Calculated properties

Task: estimate the r²SCAN result for SSe2TeZn4 (Pmm2, orthorhombic) (remark: without LO-TO splitting).
Answer: highest phonon wavenumber at q = 0 (without LO–TO splitting) 288 cm-1

Task: estimate the r²SCAN result for CdMgSTe (Pm, monoclinic) (+3.6% shear strain between [001] and [010]) (remark: without LO-TO splitting).
Answer: highest phonon wavenumber at q = 0 (without LO–TO splitting) 334 cm-1

Q: What does PBEsol give for Al2Pd (Fm-3m, cubic) (remark: without LO-TO splitting)?
A: The highest phonon wavenumber at q = 0 (without LO–TO splitting) is 284 cm-1.

Q: What does PBEsol give for SnS (I41md) (remark: without LO-TO splitting)?
A: The highest phonon wavenumber at q = 0 (without LO–TO splitting) is 186 cm-1.

Q: What does r²SCAN give for cubic BaO3Zr (remark: without LO-TO splitting)?
A: The highest phonon wavenumber at q = 0 (without LO–TO splitting) is 495 cm-1.
In the lab, it shows a highest zone-centre phonon of 516 cm⁻¹ (cubic perovskite, single crystal, infrared reflectivity with Kramers-Kronig analysis).

Task: estimate the vdW-DF-cx result for F6LuW (Fm-3m, cubic) (remark: without LO-TO splitting).
Answer: highest phonon wavenumber at q = 0 (without LO–TO splitting) 625 cm-1

Q: What does PBEsol give for BaPtAlSn2 (Imm2) (remark: without LO-TO splitting)?
A: The highest phonon wavenumber at q = 0 (without LO–TO splitting) is 287 cm-1.

Task: estimate the PBEsol+D3(BJ) result for Cd3MgSeTe3 (P3m1, trigonal) (remark: without LO-TO splitting).
Answer: highest phonon wavenumber at q = 0 (without LO–TO splitting) 279 cm-1

Q: What does PBEsol give for Ga3In2O3P3 (Pmm2, orthorhombic) (remark: without LO-TO splitting)?
A: The highest phonon wavenumber at q = 0 (without LO–TO splitting) is 768 cm-1.

Q: What does MACE-MPA-0 (machine-learned potential) give for MnO3Si (R-3, rhombohedral) (remark: without LO-TO splitting)?
A: The highest phonon wavenumber at q = 0 (without LO–TO splitting) is 738 cm-1.

Task: estimate the PBEsol result for Al2CFe2La2 (C2/m, monoclinic) (-0.8% biaxial strain in the (001) plane) (remark: without LO-TO splitting).
Answer: highest phonon wavenumber at q = 0 (without LO–TO splitting) 842 cm-1

Q: What does r²SCAN give for Ga4P3As (P3m1) (remark: without LO-TO splitting)?
A: The highest phonon wavenumber at q = 0 (without LO–TO splitting) is 382 cm-1.

Q: What does MACE-MPA-0 (machine-learned potential) give for Mo2Ta3V (P4/mmm, tetragonal) (remark: without LO-TO splitting)?
A: The highest phonon wavenumber at q = 0 (without LO–TO splitting) is 221 cm-1.

Task: estimate the PET-MAD-S 1.6 (machine-learned potential) result for CuO (P4_2/mmc, tetragonal) (+1.5% biaxial strain in the (100) plane) (remark: without LO-TO splitting).
Answer: highest phonon wavenumber at q = 0 (without LO–TO splitting) 518 cm-1
As measured, unstrained CuO (monoclinic (tenorite), C2/c) has a highest zone-centre phonon of 625 cm⁻¹ (powder, 300 K, Raman spectroscopy).

Task: estimate the HSE06 result for wolframite InO4Ta (+1% biaxial strain in the (001) plane, other dimensions held) (remark: without LO-TO splitting).
Answer: highest phonon wavenumber at q = 0 (without LO–TO splitting) 812 cm-1
In experiments on unstrained InO4Ta (P2/c), the highest zone-centre phonon is 829 cm⁻¹ (powder, Raman scattering).

Task: estimate the r²SCAN result for TiN (P-62m) (remark: without LO-TO splitting).
Answer: highest phonon wavenumber at q = 0 (without LO–TO splitting) 713 cm-1